{"compound": "Ir4Ta3W", "space_group": "Pmmm, no. 47", "system": "Cu_Ir defect (next to 4 Ir and 8 Ta), site fraction 1/16", "method": "HSE", "density of states within about 0.4 eV of the Fermi level [states/eV per atom]": 0.460}
{"compound": "Mg3Ru2Ga3", "space_group": "P-62m", "system": "Pt substituting for Ru, 1 in 6", "method": "HSE", "substitution energy [eV]": -0.93}
{"compound": "In3Ga2As2Sb3", "space_group": "C2", "system": "N substituting for As (next to 4 In), 1 in 6", "method": "r2SCAN+SOC", "remark": "doubtful: it includes the strain energy of another functional's geometry", "substitution energy [eV]": 1.71}
{"compound": "WRu3", "space_group": "I4/mmm", "system": "(100) surface, 9.5 Å film", "method": "TM", "density of states within about 0.2 eV of the Fermi level [states/eV per atom]": 0.994}
{"compound": "Al18Ni3Ta2Ti", "space_group": "C2, no. 5", "method": "HSE", "density of states within about 0.4 eV of the Fermi level [states/eV per atom]": 0.262, "energy of mixing from TiNiAl6 and TaNiAl6 in the C2 structure [meV/atom]": 0.827}
{"compound": "SrPtSb", "space_group": "P-6m2", "system": "(11-20) surface, 9.0 Å film", "method": "MS-B86bl", "work function [eV]": 3.63}
{"compound": "BiKSe2", "space_group": "R3m, no. 160", "method": "MACE-MPA-0 (machine-learned potential)", "volume [Å³ per atom]": 31.6, "observed": "BiKSe2 (R-3m): volume 30.22 Å³/atom (298 K, diffraction)"}
{"compound": "Ru3Sc2Sn", "space_group": "P-3m1, no. 164", "system": "Fe_Ru defect (next to 6 Sc and 2 Sn), site fraction 1/18", "method": "GGA-PBEsol", "substitution energy [eV]": 0.80}
{"compound": "Al7GaSb8", "space_group": "Pmm2, no. 25", "method": "r²SCAN", "hole mass (harmonic mean over directions) [m_e]": 0.180}
{"compound": "CsNa2P", "space_group": "Pmmn, no. 59", "system": "neutral Na_i defect, 32-atom simulation cell", "method": "HSE", "calculated widest gap near the Fermi level [eV]": 0.792, "calculated gap between filled and empty levels [eV]": 0.000}
{"compound": "CoFe2Pd9", "space_group": "P4/mmm, no. 123", "system": "Au_Pd defect (site 1 of 4), site fraction 1/36", "method": "GGA-PBEsol", "density of states within about 0.4 eV of the Fermi level [states/eV per atom]": 1.133, "spin polarisation near the Fermi level [%]": -54.35, "net spin moment of the cell [μB]": 45.25, "largest spin moment on one atom [μB]": 3.291}
{"compound": "CoPSe", "space_group": "P213", "system": "(001) surface, 13.8 Å film", "method": "r²SCAN", "surface energy [J/m²]": 1.14}